Calculations on Rh5AgIn6 (#47) with r²SCAN+rVV10 yield a net magnetic moment of 0.00 μB/atom. Calculations on Li2HgAl2S5 (#5) with r²SCAN yield a bulk modulus of 49 GPa. With r²SCAN+rVV10, we obtain for ZnGaSnSb3 (#44) a volume of 30.3 Å³/atom. Calculations on Ca2As2O7 (P21/c) with r²SCAN yield a net magnetic moment of 0.00 μB/atom. Calculations on 1T-titanium disulfide with r²SCAN+D4 yield a formation energy of -1.52 eV/atom. Measurements on TiS2 (P-3m1) find a formation enthalpy of -426.9 kJ/mol (powder, combustion calorimetry). Calculations on the (3 1 2) facet of Zn3SbTe2 (#44) with r²SCAN+rVV10 yield a surface energy of 0.44 J/m2. Calculations on the (1 3 1) facet of Sc3SbSe2 (#15) with r²SCAN yield a surface energy of 0.47 J/m2. With r²SCAN, we obtain for YCuO3 (#12) (non-spin-polarized) a volume of 12.2 Å³/atom. With the study of doping limits (r²SCAN+rVV10, against HSE06's band edges), we obtain for Na2GeSe3 (#14) a p-type doping limit above the valence-band top of 0.33 eV, a n-type doping limit below the conduction-band bottom of 0.82 eV and a lower doping limit of 0.33 eV. Calculations on Rb2TaNbO6 (P4mm) with the study of doping limits (r²SCAN, against HSE06's band edges) yield a p-type doping limit above the valence-band top of 1.23 eV. With HSE, we obtain for lanthanum yttrium oxide (LaYO3) (#148) a calculated least direct gap of 5.02 eV, a calculated band gap with spin-orbit coupling of 5.00 eV, a density of 5.55 g/cm³ and an energy above competing phases of 25 meV/atom. Calculations on ordered SnTe0.5S0.5 (#11) with r²SCAN+rVV10 yield a formation energy of -0.37 eV/atom. With r²SCAN+rVV10, we obtain for Cd29In2Se24S8 (#111) a formation energy of -0.72 eV/atom. Calculations on the (01-15) facet of Y2CdGa3Ge (#164) with GGA-PBEsol yield a work function of 4.04 eV. Calculations on CsSc9Ir8Pt4Al5Te2 (#47) with r²SCAN yield a surface energy of the lowest termination of the easiest face of 0.25 J/m² and a work function of the lowest termination of the easiest face of 0.75 eV. Calculations on Pt5Au3Zn4 (#10) with r²SCAN yield a density of 16.68 g/cm³, an energy above competing phases of 45 meV/atom, a cohesive energy of 4.10 eV/atom and a states at Fermi level of 0.26 per eV per atom. Calculations on copper(II) chromate (CuCrO4) (#63) with r²SCAN+U+rVV10 yield a formation energy of -1.34 eV/atom. Calculations on TeSO5 (P212121) with r²SCAN+rVV10 yield a formation energy of -1.25 eV/atom. Calculations on scandium oxyhydroxide (ScO(OH)) (#87) with r²SCAN yield a calculated least direct gap of 3.89 eV. With r²SCAN+U, we obtain for Cs16Li16Co7O28(CO4) (#1) a shear modulus of 20 GPa and a Young's modulus of 51 GPa. Calculations on MgCoAlO4 (P4122) with HSE yield a calculated least direct gap of 4.70 eV. With r²SCAN, we obtain for CrTi2N3 (Immm) a volume of 9.3 Å³/atom. Calculations on lithium niobite (LiNbO2) (#160) with r²SCAN yield a bulk modulus of 162 GPa. With TASK, we obtain for Li3ScAl2C3 (#44) a calculated excess of the least direct gap over the band gap in TASK of 0.07 eV.